DFT results

Within MACE-MPA-0 (machine-learned potential), rock salt YSb (space group Fm-3m) is found to have a vL (polycrystal) of 4.253 km/s, a polycrystalline shear wave velocity of 2.464 km/s and a Debye temperature (elastic) of 261.8 K.
zinc blende HgSe (space group F-43m) was studied in PBEsol (remark: doubtful), where its vL (polycrystal) equals 2.901 km/s, its polycrystalline shear wave velocity equals 1.220 km/s and its Debye temperature (elastic) equals 133.6 K. In the lab, it shows a Debye temperature of 151 K (from elastic constants, 10 MHz pulse-echo elastic constants).
AlGaInP3 (space group Cm) was studied in PBE, where its vL (polycrystal) equals 5.862 km/s, its polycrystalline shear wave velocity equals 3.354 km/s and its Debye temperature (elastic) equals 392.7 K.
Within r2SCAN, CdZn3S3Se (space group Amm2) is found to have a vL (polycrystal) of 4.766 km/s, a polycrystalline shear wave velocity of 2.431 km/s and a Debye temperature (elastic) of 290.6 K.
Within SevenNet-0 (machine-learned potential), GaB3P4 (space group P-43m) is found to have a vL (polycrystal) of 6.865 km/s, a polycrystalline shear wave velocity of 3.474 km/s and a Debye temperature (elastic) of 486.6 K.
zinc-blende GaAs (space group F-43m) was studied in PET-OMat-S (machine-learned potential), where its vL (polycrystal) equals 4.674 km/s, its polycrystalline shear wave velocity equals 2.762 km/s and its Debye temperature (elastic) equals 316.6 K. As measured, it has a longitudinal speed of sound of 5.24 km/s, a transverse speed of sound of 3.35 km/s (300 K) and a Debye temperature of 346 K (zincblende, from elastic constants).
Within PBE, antifluorite Mg2Ge is found to have a vL (polycrystal) of 5.940 km/s, a polycrystalline shear wave velocity of 3.752 km/s and a Debye temperature (elastic) of 438.8 K. When it is measured, the Debye temperature is 488 K.
Within PBEsol, rock-salt NaBr (space group Fm-3m) is found to have a vL (polycrystal) of 3.432 km/s, a polycrystalline shear wave velocity of 1.946 km/s and a Debye temperature (elastic) of 217.8 K. Measurements on NaBr (Fm-3m) find a longitudinal speed of sound of 3.357 km/s (rock salt, 298 K, Hill average of single-crystal elastic constants, ultrasonic pulse), a transverse speed of sound of 1.912 km/s (rock salt, 300 K, Hill average of single-crystal elastic constants, ultrasonic pulse) and a Debye temperature of 225 K (rocksalt, calorimetric, low-temperature limit).
Within PET-OMAD-S (machine-learned potential), SnSi2Ge3C6 (space group Cm) is found to have a vL (polycrystal) of 8.119 km/s, a polycrystalline shear wave velocity of 4.955 km/s and a Debye temperature (elastic) of 711.7 K.
ordered CuBr0.25Cl0.75 (space group P-43m) was studied in LDA, where its vL (polycrystal) equals 4.101 km/s, its polycrystalline shear wave velocity equals 1.409 km/s and its Debye temperature (elastic) equals 179.4 K.
Within PET-OMat-S (machine-learned potential), Al3GaB2As5P (space group Cm) is found to have a vL (polycrystal) of 6.029 km/s, a polycrystalline shear wave velocity of 3.500 km/s and a Debye temperature (elastic) of 429.0 K.
Within PET-OMAD-S (machine-learned potential), InAs is found to have a vL (polycrystal) of 4.003 km/s, a polycrystalline shear wave velocity of 2.173 km/s and a Debye temperature (elastic) of 236.9 K. Experiment gives it a longitudinal speed of sound of 4.2 km/s, a transverse speed of sound of 2.35 km/s and a Debye temperature of 249 K (bulk value).
Within GFN1-xTB (tight binding), Ga5AlP3As3 (space group Cm) is found to have a vL (polycrystal) of 5.039 km/s, a polycrystalline shear wave velocity of 2.781 km/s and a Debye temperature (elastic) of 325.1 K.
Bi2Ag2KCs3 (space group Pm) was studied in PBE, where its vL (polycrystal) equals 1.935 km/s, its polycrystalline shear wave velocity equals 0.986 km/s and its Debye temperature (elastic) equals 93.18 K.
Ag was studied in MACE-MPA-0 (machine-learned potential), where its vL (polycrystal) equals 3.437 km/s, its polycrystalline shear wave velocity equals 1.624 km/s and its Debye temperature (elastic) equals 207.6 K. Measurements on Ag (Fm-3m) find a longitudinal speed of sound of 3700 m/s, or 3.7 km/s (298 K, approximate typical value), a transverse speed of sound of 1.61 km/s (polycrystal, 295 K) and a Debye temperature of 215 K (fcc).
InP was studied in PBE, where its vL (polycrystal) equals 4.716 km/s, its polycrystalline shear wave velocity equals 2.615 km/s and its Debye temperature (elastic) equals 291.0 K. In the lab, it shows a longitudinal speed of sound of 5.13 km/s (zincblende, 300 K), a transverse speed of sound of 3.1 km/s (zincblende, 300 K) and a Debye temperature of 420 K (cubic, 300 K).